LDA run on MnNi2Cu [#65] finished: length of lattice vector a = 4.978 Å, cell length b = 6.909 Å, length of lattice vector c = 2.451 Å, crystallographic density Dx = 9.291 g/cc, average distance from each atom to its closest neighbor = 2.451 Å, shortest bond length from Mn to its first coordination sphere = 2.451 Å
PBE run on Cu3NbSe2S2 [Cmm2], -1% biaxial strain in the (001) plane finished: hole effective mass (harmonic mean over directions) = 0.687 m_0, total energy per atom referenced to zero strain = 1.490 meV/atom, mean in-plane stress (negative in compression) = -0.963 GPa
rev-vdW-DF2 run on Ti3SSe5 [P3m1] finished: formation energy from the elements = -1.21 eV per atom
PET-MAD-S 1.6 (machine-learned potential) run on Cs2AgYCl6 [#123] finished: formation energy from the elements = -2.13 eV per atom
PET-OMat-S (machine-learned potential) run on GaBP2 [#156], biaxial ε∥ = -1.6%, (0001) plane finished: total energy per atom referenced to zero strain = 5.926 meV/atom, mean in-plane stress (negative in compression) = -3.768 GPa
PBEsol run on NbZrN2 [#156], [0001], [1-100] shear strain component = +1.5% finished: electronic density of states near the Fermi level (within about 0.2 eV) = 0.707 states/eV per atom, average band velocity magnitude at EF = 2.893 10⁵ m/s, total energy per atom referenced to zero strain = 0.359 meV/atom, shear component of the stress tensor = 0.577 GPa
LDA run on germanium selenide, two-dimensional crystal, +2.25% uniaxial strain along the shortest lattice vector, other dimensions fixed (remark: without LO-TO splitting) finished: highest-frequency Γ mode without LO–TO splitting = 242 cm-1
r2SCAN run on AgSe [#225] (remark: doubtful) finished: electronic density of states near the Fermi level (within about 0.4 eV) = 0.463 states/eV per atom
r2SCAN run on AgInCuSn [#6] finished: electronic density of states near the Fermi level (within about 0.2 eV) = 0.324 states/eV per atom
rSCAN run on InGa2AlP4 [#6], uniaxial strain ε = +2% along [001] (remark: doubtful) finished: CBM effective mass = 0.34 m_0
PBEsol run on iron [#225] finished: crystallographic density Dx = 9.356 g/cc, average distance from each atom to its closest neighbor = 2.411 Å, length of lattice vector a = 3.410 Å, minimum pair distance r_min around Fe sites = 2.411 Å; vs measured: a = 3.59 Å (fcc, metastable fcc phase); Fe (α, Im-3m): density = 7.87 g/cm³
LDA run on TiReS3Se [#156], (0001) plane strained biaxially by -3%, remaining dimensions unchanged (remark: doubtful) finished: electronic density of states near the Fermi level (within about 0.4 eV) = 0.630 states/eV per atom
PBE+D3(BJ) run on CuSn5O6 [#99] finished: volume per atom = 16.7 A^3/atom
PBE+U run on marinite Li2MnS2O8 finished: formation energy from the elements = -2.20 eV per atom
PBE run on ordered W0.5Mo0.5S2, two-dimensional crystal, biaxial strain ε∥ = -0.75% finished: CBM depth below vacuum = 3.98 eV
WC run on gray tin (tin) (remark: doubtful) finished: electronic density of states near the Fermi level (within about 0.2 eV) = 0.068 states/eV per atom
r2SCAN run on La2ScAlO6 [#123], at 4 GPa finished: calculated Eg (direct) = 3.412 eV
PBEsol run on Li2PdIn [#216] finished: electronic density of states near the Fermi level (within about 0.2 eV) = 0.369 states/eV per atom, average band velocity magnitude at EF = 8.880 10⁵ m/s
PET-MAD-S 1.6 (machine-learned potential) run on Y3Pt2Ga9 [#71] finished: volume per atom = 18.2 A^3/atom
HSE06@PBE run on ordered Ga1.5Al0.5O3 [#8], uniaxial strain ε = +1.2% along [100] finished: calculated Eg (direct) = 4.479 eV; vs measured: Ga1.5Al0.5O3 (alloy, monoclinic beta, C2/m): band gap = 5.15 eV (film, XPS energy loss onset)
SCAN run on Zr3SiO8 [#71] finished: hole effective mass (harmonic mean over directions) = 1.735 m_0
PBE run on ordered ZnSe0.5Te0.5 [#156], uniaxial strain ε = -2.4% along [0001] finished: hole effective mass (harmonic mean over directions) = 0.244 m_0, total energy per atom referenced to zero strain = 4.352 meV/atom, σ_uniaxial (tensile > 0) = -2.104 GPa
r2SCAN run on vacancy-ordered double perovskite rubidium hexabromostannate, biaxial ε∥ = -0.75%, (001) plane finished: crystallographic density Dx = 4.140 g/cc, average distance from each atom to its closest neighbor = 2.877 Å, shortest bond length from Rb to its first coordination sphere = 3.774 Å, maximum first-shell Rb–neighbour separation r_max = 3.802 Å, lattice strain perpendicular to the (001) planes = 0.771 %
PET-MAD-S 1.6 (machine-learned potential) run on rubidium hexafluorosilicate [#225], uniaxial strain ε = +1% along [111] finished: volume per atom = 16.6 A^3/atom